formula	symmetry	functional	remark	result	measured
Sr2MnGaO5	Ima2	r²SCAN+U	-	maximum local moment m$_{max}$ 3.26 Bohr magnetons; magnetization 0.00 T; energy of the lowest non-ferromagnetic order relative to the ferromagnetic state -26 meV per magnetic atom	ordered moment 3.16 μB (for Mn, neutron powder diffraction)
Ra9Pr4W11O48	P1	DFT (r2SCAN)	4f moments left out	magnetic moment 0.0 μB per atom	-
Cu$_2$MgMn$_3$O$_8$	#166	DFT (PBE)	-	calculated direct band gap 0.21 eV	-
BaAu$_2$SnS$_4$	#20	r²SCAN+rVV10	-	magnetic moment 0.0 μB per atom	-
Ni2PtCl6	P-3m1, no. 164	DFT (r2SCAN)	the magnetic order is undecided	maximum local moment m$_{max}$ 1.60 Bohr magnetons; magnetization 0.00 T; energy of the lowest non-ferromagnetic order relative to the ferromagnetic state -2 meV per magnetic atom	-
CrMn2AlB4	Pmmm	DFT (PBEsol)	-	magnetic moment 0.0 μB per atom	-
CoNiBe$_4$	#123	DFT (r2SCAN)	-	bulk elastic modulus 173 GPa	-
Rh$_5$Pt$_2$Al$_6$	#166	DFT (r2SCAN)	-	mean atomic volume 14 Å³/atom	-
Fe2Be	I4/mcm	DFT (PBE)	-	mean atomic volume 10 Å³/atom	-
NaYZrS$_4$	#74	DFT (r2SCAN)	-	mean atomic volume 25 Å³/atom	-
GdBe2	Fd-3m	DFT (PBE)	-	density 6.42 g/cm3; E$_{compound}$ − E$_{competing}$ phases 234 meV/atom; E$_{coh}$ 3.61 eV atom⁻¹; N(E$_F$) 0.42 per eV per atom	-
NbAuAl	P63/mmc	DFT (r2SCAN)	-	ΔE$_f$ -0.3 eV atom⁻¹	-